Simulation summary

compound; symmetry; case; functional; remark; result; lab value
Sb2Te3; Pnma; -; r2SCAN+D3(BJ); doubtful: it includes the strain energy of another functional's geometry; E_f -0.09 eV/atom; Sb2Te3 (trigonal, R-3m): formation enthalpy = -57 kJ/mol
HfSnSiO6; P2; uniaxial strain ∥ [010]: +3%, transverse dimensions constant; HSE06@PBE; -; calculated Eg (direct) 5.235 eV; -
Zn2Mg5Se7; Immm; -; HSE06; -; calculated energy gap 1.03 eV; -
Al2GaSb2As; Imm2; -; LDA; -; E_f -0.20 eV/atom; -
GaTe; P63mc; -; PBE+D3; -; calculated Eg (direct) 0.443 eV; GaTe (P63/mmc): smallest direct gap = 1.45 eV (film, optical transmission)
ordered Zr0.5Ti0.5O2; Pmmm; -; PBE; -; hole effective mass mh* harmonically averaged over directions 2.411 m_e; -
δ2-MoN; -; -; PET-OMat-S (machine-learned potential); doubtful: it includes the strain energy of another functional's geometry; E_f -0.48 eV/atom; MoN (phase not stated): formation enthalpy = -17 kcal/mol
RhNa4O4; I4/m; -; MACE-MPA-0 (machine-learned potential); -; volume per atom 13.7 A^3/atom; -
MnZn5O6; P3m1; +3% uniaxial strain along [11-20], other dimensions held; rigid-ion Morse (force field); -; "strain energy per atom 6.172 meV per atom; uniaxial stress σ (positive in tension) 5.387 GPa"; -
ordered Hf0.75Zr0.25O2; P-42m; -2.4% (001) biaxial strain; PBEsol; without LO-TO splitting; maximum zone-center phonon frequency (no LO-TO splitting) 759 cm-1; -
ordered AlTe0.5Se0.5; R3m; -; PBE+D3; -; volume per atom 28.4 A^3/atom; -
Al5P2As3; Cm; -; LDA; -; volume per atom 21.6 A^3/atom; -
SiGeP2O; P21; under biaxial strain of +1.5% in the (010) plane, other dimensions fixed; LAK; -; conduction-band effective mass 0.47 m_e; -
AgSeVO5; Pbcm; under biaxial strain of +1.5% in the (100) plane, other dimensions fixed; PBEsol; -; "hole effective mass mh* harmonically averaged over directions 3.343 m_e; strain energy per atom 3.209 meV per atom; average in-plane stress (tensile positive) 2.913 GPa"; -
ScTlK2Br6; Fm-3m; -; PBEsol; -; "ρ_calc 3.636 g cm⁻³; average nearest-neighbor distance ⟨dNN⟩ 2.946 Å; cell parameter a 11.38 Å; average Sc-site bond length (6 nearest neighbors) 2.618 Å"; -
ordered In0.25Ga0.5Al0.25As; Cm; -; r²SCAN; -; calculated Eg (direct) 0.839 eV; -
TiHf2CN2; Imm2; at the lattice parameters of Hf2ZrCN2; r²SCAN; -; calculated energy gap 0.00 eV; -
SnSSe; Cc; uniaxial strain ∥ [010]: -1.6%; PBEsol; -; conduction-band effective mass 0.21 m_e; -
GaMn2CrN; P4/mmm; -1% (001) biaxial strain; LDA; -; magnetic moment per atom 0.38 μB per atom; -
BiAuCs2Br6; P4/mmm; -; WC; -; bulk modulus B0 27 GPa; -
RuZrSr2O6; P4/mmm; -; PBE; -; "cell parameter a 4.083 Å; length of lattice vector c 8.132 Å; ρ_calc 5.679 g cm⁻³; average nearest-neighbor distance ⟨dNN⟩ 2.176 Å"; -
PdNa2C2; P-3m1; under 5 GPa pressure; HSE06@PBE; -; calculated energy gap 1.38 eV; PdNa2C2 (P-3m1) at ambient pressure: smallest direct gap = 2.09 eV (powder, diffuse reflectance)
Cd3ZnSe4; Pm; +2.4% uniaxial strain along [100]; PBEsol; -; volume per atom 26.9 A^3/atom; -
Nb3Au; Pm-3n; +4.5% uniaxial strain along [110]; PET-OMAD-S (machine-learned potential); -; volume per atom 17.5 A^3/atom; unstrained Nb3Au (Pm-3n): volume = 17.73 Å³/atom (diffraction)
CoTmCsS3; Cmcm; -; PBE; -; volume per atom 26.6 A^3/atom; -
WAl4; Cm; -0.5% uniaxial strain along [001]; PBEsol; -; volume per atom 15.8 A^3/atom; -
Ge2SbScTe5; P3m1; -; PBE0; -; calculated energy gap 1.25 eV; -
ordered PbS0.5Se0.5; P4/mmm; uniaxial strain ∥ [001]: +3%; WC; -; "strain energy per atom 9.658 meV per atom; uniaxial stress σ (positive in tension) 3.528 GPa"; -
AlPt2Rh; P3m1; under 10 GPa pressure; r²SCAN; -; "density of electronic states g(E) within roughly 0.2 eV on either side of the Fermi level 0.720 states/eV per atom; average band velocity magnitude at EF 4.777 10⁵ m/s"; -
SnHfTe4; I-4; -; CHGNet 0.3.0 (machine-learned potential); -; volume per atom 41.7 A^3/atom; -
Pb2ZrSnO6; P4/mmm; on the lattice of Pb2TiSnO6; PBEsol; -; calculated energy gap 2.44 eV; -
ordered In0.5Al0.5BN2; P3m1; -; r²SCAN; -; calculated energy gap 1.26 eV; -